First-principles data

Within DFT (PBE), ScInCu2O4 (P-31m, trigonal) is found to have a relative energy vs. P-3m1 ordering of 17.43 meV atom⁻¹ and a hole effective mass (harmonic mean over directions) of 2.529 m₀.
Within PBE+D3(BJ), V3S4Se2 (P-3m1, trigonal) (+1.5% uniaxial strain along [11-20]) is found to have a lattice constant a of 3.211 Å, a lattice constant c of 17.16 Å, a ρ_calc of 4.722 g/cm^3, an average nearest-neighbour interatomic distance of 2.367 Å, a shortest bond length from V to its first coordination sphere of 2.327 Å and a longest V bond length in the first coordination shell of 2.483 Å.
Within PET-MAD-S 1.6+D3(BJ) (machine-learned potential), a sheet of SnSSe is found to have a ΔH_f of -0.43 eV per atom.
LaScO3 (P3m1) (at 4 GPa) was studied in revPBE (remark: doubtful), where its hole effective mass (harmonic mean over directions) equals 1.977 m₀.
Within r2SCAN meta-GGA, Sn2SiGe3 (P3m1, trigonal) (-0.75% biaxial strain in the (0001) plane) is found to have a theoretical energy gap of 0.00 eV.
Sn3Si4Ge7 (R3m, rhombohedral) was studied in PET-MAD-S 1.6 (machine-learned potential), where its incompressibility equals 64 GPa.
ZnGaInO4 (R3m, rhombohedral) (-1% uniaxial strain along [0001]) was studied in DFT (PBEsol) (remark: doubtful), where its hole effective mass (harmonic mean over directions) equals 1.024 m₀.
Ruddlesden-Popper Fe2Sr3O6 (+2.4% biaxial strain in the (110) plane) was studied in DFT (PBE) (remark: doubtful), where its density of states within about 0.4 eV of the Fermi energy equals 0.329 states/eV per atom and its spin polarization P close to the Fermi level equals -59.41 %.
Within LDA+SOC, ZrLi2TeO6 (R3, rhombohedral) (+0.8% biaxial strain in the (0001) plane) is found to have a mean atomic volume of 10.5 A^3/atom. In the lab, unstrained ZrLi2TeO6 (R3) shows a volume of 10.70 Å³/atom (diffraction).
Within DFT (PBEsol), monoclinic GaInO3 (C2/m) (remark: doubtful) is found to have a hole effective mass (harmonic mean over directions) of 2.190 m₀.
Within HSE06@PBE, AlB2N3 (Cm) (at 6 GPa) is found to have a theoretical minimum direct band gap of 4.740 eV.
Si3C (R3m) (-4.5% uniaxial strain along [1-100], other dimensions held) was studied in GFN1-xTB (tight binding), where its density of states within about 0.2 eV of the Fermi energy equals 0.157 states/eV per atom, its average v_F equals 4.119 10⁵ m/s, its E_strain equals 20.86 meV atom⁻¹ and its stress along the uniaxial loading direction (positive for tension) equals -9.188 GPa.
Within WC, awaruite (FeNi3) is found to have a total magnetic moment per atom of 1.19 Bohr magnetons per atom. In the lab, it shows a saturation moment per atom of 1.183 μB (magnetic induction).
Within SevenNet-0 (machine-learned potential), MoSi2-type Au2Al (I4/mmm) (at 16 GPa) is found to have a min. optical phonon freq. at Γ (imag. as negative) of 74.99 cm^-1.
Within DFT (PBEsol), Cd2Pb3Se5 (C2/m, monoclinic) (-1% biaxial strain in the (001) plane) is found to have an E_strain of 1.919 meV atom⁻¹ and an average of the two in-plane principal stresses (tension taken as positive) of -1.116 GPa.
Ti5SiN8 (F-43m) (+1% biaxial strain in the (001) plane) was studied in r2SCAN meta-GGA, where its mean atomic volume equals 10.5 A^3/atom.
MnP-type NiSi was studied in r²SCAN+rVV10, where its density of states within about 0.4 eV of the Fermi energy equals 0.271 states/eV per atom.
Ti2HfPb3O9 (P4/mmm, tetragonal) was studied in r2SCAN meta-GGA, where its electron effective mass equals 0.78 m₀.
Within PET-OMat-S (machine-learned potential), Si11C (Cm, monoclinic) (+1.5% shear strain between [010] and [001]) is found to have an E_strain of 0.724 meV atom⁻¹ and a shearing stress (τ) of 0.815 GPa.
AsSbSeTe2 (R3m) was studied in PBE0@PBE (remark: doubtful: the step to a band edge, which was taken from another method's bands, may not hold here), where its theoretical minimum direct band gap equals 0.560 eV.
Within DFT (PBE), Ta4Ge3C (P-43m, cubic) is found to have a ΔH_f of 0.68 eV per atom.
Within r2SCAN meta-GGA, Li2AsPS6 (Cm, monoclinic) (+1% biaxial strain in the (100) plane) is found to have an electron effective mass of 2.30 m₀.
Within PET-OMAD-S (machine-learned potential), Sn4Ge7Si (P3m1) is found to have a second-order elastic constant C44 of 22.87 GPa, a Poisson's ratio (Hill) of 0.281, a theoretical Vickers hardness (H_v, empirical model) of 4.137 GPa, a polycrystalline longitudinal elastic wave velocity v_l of 4.117 km s⁻¹, a shear sound speed (polycrystalline) of 2.271 km s⁻¹ and a Debye temperature from elastic constants of 253.2 K.
BaSrHf2O6 (R3m) was studied in DFT (PBEsol) (remark: without LO-TO splitting), where its highest optical phonon frequency at Γ equals 846 cm^-1.
Within WC, B2 FeCo (-1% uniaxial strain along [110]) is found to have a density of states within about 0.2 eV of the Fermi energy of 0.726 states/eV per atom, an average v_F of 3.435 10⁵ m/s, a spin polarization P close to the Fermi level of -60.13 % and a maximum local spin moment of 2.784 Bohr magnetons. Experimentally, unstrained FeCo (ordered CsCl type, Pm-3m) has an ordered moment of 3.05 μB (for Fe, approximate).
Within DFT-LDA, cubic Ag2O (Pn-3m) is found to have a min. optical phonon freq. at Γ (imag. as negative) of 32.03 cm^-1.
Within r2SCAN meta-GGA, Mn4N (Pm-3m, cubic) (remark: doubtful) is found to have a mean atomic volume of 12.7 A^3/atom. When it is measured, the volume is 11.57 Å³/atom (diffraction).
Within SevenNet-l3i5+D3(BJ) (machine-learned potential), InGaTe2 (R3m) is found to have a mean atomic volume of 31.8 A^3/atom.
InAgCa2 (Amm2, orthorhombic) was studied in PET-MAD-S 1.6 (machine-learned potential), where its mean atomic volume equals 28.5 A^3/atom.
Sn7Si5 (P3m1) (-1% biaxial strain in the (0001) plane) was studied in DFT (PBEsol) (remark: doubtful), where its E_strain equals 1.803 meV atom⁻¹.
CdNaSb (Pnma, orthorhombic) (+2.4% biaxial strain in the (100) plane, other dimensions held) was studied in r2SCAN meta-GGA, where its E_strain equals 8.957 meV atom⁻¹ and its average of the two in-plane principal stresses (tension taken as positive) equals 2.088 GPa.
BiCuNH (R3m, rhombohedral) was studied in rev-vdW-DF2, where its ΔH_f equals 0.68 eV per atom.